| Crystal | Symmetry | Method | Atomic volume [Å^3/atom] | experiment |
|---|---|---|---|---|
| KCu4AsS4 | P21 | r2SCAN | 19 | volume 19.65 Å³/atom (293 K, diffraction) |
| Ca2MnO4 | I41/acd | r2SCAN+U | 12 | - |
| cubic Cs₂F₆RbY | Fm3̄m | r2SCAN | 22 | volume 22.29 Å³/atom (diffraction) |
| Ti5Si3 | I4/mcm | PBEsol | 15 | Ti5Si3 (P63/mcm): volume 15.57 Å³/atom (diffraction) |